{"formula": "LaCu2", "sg": "P6/mmm", "xc": "PBEsol", "density of states within about 0.2 eV of the Fermi level [states/eV per atom]": 0.606, "mean Fermi velocity [10⁵ m/s]": 5.452, "Drude plasma energy (mean over directions) [eV]": 5.243, "Drude plasma energy (in the basal plane) [eV]": 5.658, "Drude plasma energy (along c) [eV]": 4.295, "resistivity times mean free path, ρλ (mean over directions) [10⁻¹⁶ Ω m²]": 10.98}
{"formula": "RuNi", "sg": "No. 123", "xc": "PBEsol", "density of states within about 0.2 eV of the Fermi level [states/eV per atom]": 1.366, "Drude plasma energy (mean over directions) [eV]": 7.502, "Drude plasma energy (in the basal plane) [eV]": 7.693, "Drude plasma energy (along c) [eV]": 7.103, "resistivity times mean free path, ρλ (mean over directions) [10⁻¹⁶ Ω m²]": 4.392, "resistivity times mean free path, ρλ (in the basal plane) [10⁻¹⁶ Ω m²]": 4.338}
{"formula": "TaNb", "sg": "Pm-3m", "case": "on the lattice of TaMo", "xc": "PBE", "density of states within about 0.2 eV of the Fermi level [states/eV per atom]": 1.373, "mean Fermi velocity [10⁵ m/s]": 5.693}
{"formula": "BaAlGe", "sg": "No. 109", "xc": "PBE", "density of states within about 0.2 eV of the Fermi level [states/eV per atom]": 0.643}
{"formula": "LiTiSe₂", "sg": "No. 164", "case": "using the LiTiS₂ cell parameters", "xc": "PBEsol", "density of states within about 0.2 eV of the Fermi level [states/eV per atom]": 0.429, "mean Fermi velocity [10⁵ m/s]": 4.559, "Drude plasma energy (mean over directions) [eV]": 4.168, "Drude plasma energy (in the basal plane) [eV]": 4.654, "Drude plasma energy (along c) [eV]": 2.965, "resistivity times mean free path, ρλ (mean over directions) [10⁻¹⁶ Ω m²]": 13.97}
{"formula": "γ-TiCu", "sg": "No. 129", "case": "under biaxial strain of +3% in the (001) plane, other dimensions fixed", "xc": "PBE", "density of states within about 0.2 eV of the Fermi level [states/eV per atom]": 0.653, "mean Fermi velocity [10⁵ m/s]": 3.514, "energy relative to the unstrained cell [meV/atom]": 18.02, "mean in-plane stress, positive in tension [GPa]": 7.424}
{"formula": "TiVB₂", "sg": "No. 123", "case": "using the TiVC₂ cell parameters", "xc": "PBE", "density of states within about 0.2 eV of the Fermi level [states/eV per atom]": 0.334, "mean Fermi velocity [10⁵ m/s]": 6.441}
{"formula": "PtCu", "sg": "No. 141", "xc": "PBE+SOC", "density of states within about 0.2 eV of the Fermi level [states/eV per atom]": 0.678, "mean Fermi velocity [10⁵ m/s]": 2.464}
{"formula": "InAuAgSb", "sg": "P3m1", "xc": "PBEsol", "density of states within about 0.2 eV of the Fermi level [states/eV per atom]": 0.333, "mean Fermi velocity [10⁵ m/s]": 9.654, "Drude plasma energy (mean over directions) [eV]": 6.389, "Drude plasma energy (in the basal plane) [eV]": 6.777, "Drude plasma energy (along c) [eV]": 5.533, "resistivity times mean free path, ρλ (mean over directions) [10⁻¹⁶ Ω m²]": 12.77}
{"formula": "TaRuRhTi", "sg": "No. 99", "xc": "WC", "density of states within about 0.2 eV of the Fermi level [states/eV per atom]": 0.818, "mean Fermi velocity [10⁵ m/s]": 3.684}
{"formula": "D022 vanadium trialuminide", "sg": "No. 139", "xc": "PW91", "remark": "doubtful", "density of states within about 0.2 eV of the Fermi level [states/eV per atom]": 0.205}
{"formula": "TeSe₃", "sg": "No. 167", "xc": "PBEsol", "density of states within about 0.2 eV of the Fermi level [states/eV per atom]": 0.523}
{"formula": "L10 AuCu", "sg": "No. 123", "case": "at 3 GPa", "xc": "r2SCAN", "density of states within about 0.2 eV of the Fermi level [states/eV per atom]": 0.289, "mean Fermi velocity [10⁵ m/s]": 11.74}
{"formula": "metallic silver", "sg": "No. 225", "case": "biaxially strained by -1% in the (001) plane", "experiment": "unstrained Ag (Fm-3m): plasma energy 9 eV (approximate, Drude plasma energy), plasma energy 9.2 eV (optical constants), plasma energy 9.01 eV (Drude fit by eye to infrared optical constants)", "xc": "PW91", "density of states within about 0.2 eV of the Fermi level [states/eV per atom]": 0.260, "mean Fermi velocity [10⁵ m/s]": 14.27, "Drude plasma energy (mean over directions) [eV]": 9.256, "Drude plasma energy (in the basal plane) [eV]": 9.255, "Drude plasma energy (along c) [eV]": 9.259, "resistivity times mean free path, ρλ (mean over directions) [10⁻¹⁶ Ω m²]": 8.336}
{"formula": "MoV2", "sg": "Fd-3m", "case": "on the lattice of TaV2", "xc": "PBEsol", "density of states within about 0.2 eV of the Fermi level [states/eV per atom]": 0.637, "Drude plasma energy (mean over directions) [eV]": 4.207, "resistivity times mean free path, ρλ (mean over directions) [10⁻¹⁶ Ω m²]": 12.37}
{"formula": "NiRhAl₂", "sg": "No. 123", "case": "using the TiRhAl₂ cell parameters", "xc": "r2SCAN", "density of states within about 0.2 eV of the Fermi level [states/eV per atom]": 0.356, "mean Fermi velocity [10⁵ m/s]": 7.627, "largest spin moment on one atom [μB]": 0.000}
{"formula": "CuAl₃", "sg": "No. 123", "xc": "PBE", "density of states within about 0.2 eV of the Fermi level [states/eV per atom]": 0.298, "mean Fermi velocity [10⁵ m/s]": 11.11}
{"formula": "rutile-type ruthenia", "case": "at 3 GPa", "xc": "optB88-vdW", "density of states within about 0.2 eV of the Fermi level [states/eV per atom]": 0.549}
{"formula": "L12 ScPd₃", "sg": "No. 221", "xc": "LDA+SOC", "density of states within about 0.2 eV of the Fermi level [states/eV per atom]": 0.635, "mean Fermi velocity [10⁵ m/s]": 3.735}
{"formula": "WRe", "sg": "No. 221", "xc": "r2SCAN", "density of states within about 0.2 eV of the Fermi level [states/eV per atom]": 0.809, "Drude plasma energy (mean over directions) [eV]": 8.755, "resistivity times mean free path, ρλ (mean over directions) [10⁻¹⁶ Ω m²]": 5.112}
{"formula": "AgAl3", "sg": "Cmmm", "xc": "PBEsol", "density of states within about 0.2 eV of the Fermi level [states/eV per atom]": 0.354, "shear modulus (Hill average) [GPa]": 31.83, "Young's modulus (Hill average) [GPa]": 85.73, "Poisson's ratio (Hill average)": 0.347, "longitudinal speed of sound in a polycrystal [km/s]": 5.308, "transverse speed of sound in a polycrystal [km/s]": 2.572}
{"formula": "fluorite-type PtSn2", "sg": "Fm-3m", "case": "+3% uniaxial strain along [111], other dimensions held", "xc": "r2SCAN", "density of states within about 0.2 eV of the Fermi level [states/eV per atom]": 0.330, "mean Fermi velocity [10⁵ m/s]": 9.201, "Drude plasma energy (mean over directions) [eV]": 5.917, "Drude plasma energy (in the basal plane) [eV]": 5.887, "Drude plasma energy (along c) [eV]": 5.978, "resistivity times mean free path, ρλ (mean over directions) [10⁻¹⁶ Ω m²]": 14.24}
{"formula": "TiTaGe₂", "sg": "No. 123", "xc": "LDA", "density of states within about 0.2 eV of the Fermi level [states/eV per atom]": 0.598, "mean Fermi velocity [10⁵ m/s]": 4.030, "Drude plasma energy (mean over directions) [eV]": 4.285, "Drude plasma energy (in the basal plane) [eV]": 4.189, "Drude plasma energy (along c) [eV]": 4.471, "resistivity times mean free path, ρλ (mean over directions) [10⁻¹⁶ Ω m²]": 12.57}
{"formula": "HfTiCN", "sg": "No. 156", "xc": "PBE", "density of states within about 0.2 eV of the Fermi level [states/eV per atom]": 0.581, "mean Fermi velocity [10⁵ m/s]": 3.155}